Computed values

Calculations on Y2CF2 (No. 164) with SevenNet-0 (machine-learned potential) yield a volume of 15.1 Å^3/atom. With r2SCAN, we obtain for Ba4Co4SiGe3 (I4mm) (+1% biaxial strain in the (001) plane) a volume of 27.3 Å^3/atom. Calculations on LiCd2GaTe4 (No. 121) with vdW-DF-C09 yield a volume of 32.5 Å^3/atom. With BEEF-vdW, we obtain for CaZn (No. 63) a volume of 27.4 Å^3/atom. With PBEsol, we obtain for MgLaAlO4 (No. 39) a volume of 13.0 Å^3/atom. With HSE06, we obtain for Na2Nb2Se3Te (No. 156) a volume of 21.3 Å^3/atom. With r2SCAN, we obtain for Na3Mn2BiO6 (No. 5) (+0.75% biaxial strain in the (001) plane) a volume of 12.3 Å^3/atom. With PBEsol, we obtain for zircon-type LuVO4 (No. 141) (-1.5% biaxial strain in the (001) plane) a volume of 12.4 Å^3/atom. Experiment gives unstrained LuVO4 (I41/amd) a volume of 12.80 Å³/atom (298 K, diffraction). With HSE06, we obtain for NbW4PtAl2 (No. 6) a volume of 15.6 Å^3/atom. Calculations on Sc4RuCo (No. 97) (at 6 GPa) with PBEsol yield a volume of 17.6 Å^3/atom. With PBEsol, we obtain for Mg4SeSTe2 (No. 39) a volume of 28.4 Å^3/atom. With PBEsol, we obtain for Cr2Co3 (No. 139) (at 10 GPa) a volume of 10.0 Å^3/atom. With PBEsol, we obtain for BeZnPb2As4 (No. 121) a volume of 24.7 Å^3/atom. With r2SCAN, we obtain for AgAu3Bi4O8 (Imm2) a volume of 18.0 Å^3/atom. Calculations on HfRuRhIn (P-43m) (+3% biaxial strain in the (111) plane) with PBEsol yield a volume of 16.9 Å^3/atom. With PET-MAD-S 1.6 (machine-learned potential), we obtain for Cu3AsTe4 (No. 121) a volume of 26.6 Å^3/atom. Calculations on MgAg2GeSe4 (Fmm2) with PBEsol yield a volume of 25.3 Å^3/atom. With r2SCAN, we obtain for SnGe3Si6 (No. 44) a volume of 22.1 Å^3/atom. With MACE-MPA-0+D3(BJ) (machine-learned potential), we obtain for Ca3YNP2 (No. 71) a volume of 21.5 Å^3/atom. With MACE-MPA-0+D3(BJ) (machine-learned potential), we obtain for C2N2S2Se (Pnma) (+3.6% biaxial strain in the (001) plane) a volume of 20.6 Å^3/atom. Measurements on unstrained C2N2S2Se (Pnma) find a volume of 20.37 Å³/atom (diffraction). Calculations on Na2PdS2 (No. 36) with vdW-DF-C09 yield a volume of 19.6 Å^3/atom. Calculations on Ca2MgTe3 (No. 71) with r2SCAN yield a volume of 30.5 Å^3/atom. With r2SCAN, we obtain for SrCu2SiS4 (I-42m) a volume of 19.7 Å^3/atom. With r2SCAN, we obtain for TiWNi2Si2 (No. 11) (at 5 GPa) a volume of 12.5 Å^3/atom. Calculations on Ge2BiO3 (C2/m) with LDA yield a volume of 16.3 Å^3/atom. Calculations on PdCu8 (I4/mmm) (-1.2% uniaxial strain along [001]) with MEAM (force field) yield a volume of 11.9 Å^3/atom. Calculations on Pd6AuCu (No. 123) (-1.2% uniaxial strain along [001]) with MACE-MPA-0 (machine-learned potential) yield a volume of 15.3 Å^3/atom. With r2SCAN, we obtain for RbScGaF7 (No. 38) (-2.4% uniaxial strain along [001]) a volume of 13.3 Å^3/atom. With HSE06, we obtain for BeGa2SiN4 (I-42m) a volume of 9.8 Å^3/atom. With PBEsol, we obtain for Mn16SiGe (C2/m) a volume of 10.6 Å^3/atom. With r²SCAN+rVV10, we obtain for Y2Au5P2 (No. 123) a volume of 19.0 Å^3/atom. Calculations on C2H6Hg (No. 14) (at 2 GPa) with r²SCAN+D3(BJ) yield a volume of 9.2 Å^3/atom.